compound	symmetry	theory	volume [A^3/atom]	observed
LiBaSrAu	Pmmn	DFT (r2SCAN)	34.9	-
YbCu4Cd	F-43m	DFT (r2SCAN)	15.1	volume 15.11 Å³/atom (diffraction)
YOSe	P4/nmm, tetragonal	DFT (r2SCAN)	18.6	-
ScH3	R-3c, rhombohedral	DFT (r2SCAN)	11.4	-